Simulation summary

TiTaO4 (Cmmm, no. 65), -3% uniaxial strain along [010] by DFT-PBE => cell volume per atom 11.3 Å^3/atom
fcc titanium by DFT (LDA) => cell volume per atom 16.1 Å^3/atom [expt.: Ti (P63/mmc): volume 17.64 Å³/atom (diffraction)]
MnRu3B2C2 (P-6m2, no. 187) by SevenNet-l3i5 (machine-learned potential) => cell volume per atom 10.0 Å^3/atom
MgCrF5 (C2/c) by PBE+U => cell volume per atom 12.6 Å^3/atom
CdHg2Te3 (C2, no. 5), +1.5% uniaxial strain along [100] by MACE-MPA-0 (machine-learned potential) => cell volume per atom 33.8 Å^3/atom
Li2PbNb2O7 (I4/mmm) by DFT-PBE => cell volume per atom 12.2 Å^3/atom
La4CoZnO8 (Cmmm, no. 65) by PBE+U => cell volume per atom 14.0 Å^3/atom
NaNb4O5F (P4/mmm, no. 123), +2% biaxial strain in the (001) plane by DFT-PBEsol => cell volume per atom 13.1 Å^3/atom
PdNi (R-3m, no. 166) by CHGNet 0.3.0 (machine-learned potential) => cell volume per atom 13.4 Å^3/atom
Ba2YBiO6 (P4/mmm, no. 123), P4/mmm order with 67% unlike pairs by DFT-PBEsol => cell volume per atom 15.8 Å^3/atom [expt.: Ba2YBiO6 (Fm-3m): volume 15.73 Å³/atom (diffraction)]
La3Sc3In2C2 (P-4m2, no. 115) by DFT-PBEsol => cell volume per atom 22.7 Å^3/atom
NbMnCo3Cu3 (P-4m2) by SevenNet-l3i5 (machine-learned potential) => cell volume per atom 12.2 Å^3/atom